hexagonal Ni₂Mo₃O₈ (P6₃mc, no. 186) was studied in RPBE, where its computed band gap equals 0.47 eV. Experiment gives it a band gap of 1.7 eV (polar hexagonal A2Mo3O8 (kamiokite type), single crystal, optical transmittance).
monoclinic Zn₂MoO₄(TeO₃) (P2₁, no. 4) (on the r2SCAN structure) was studied in GLLB-SC, where its computed band gap equals 5.10 eV.
Within G₀W₀@PBE, chalcopyrite AgAlTe₂ (on the r2SCAN+rVV10 structure) is found to have a computed band gap of 2.07 eV. As measured, it has a band gap of 2.27 eV (chalcopyrite, direct).
cubic BAs (on the r2SCAN structure) was studied in G₀W₀@HSE06, where its computed band gap equals 2.20 eV. Measurements on it find a band gap of 1.83 eV (zincblende, single crystal, UV-Vis transmission).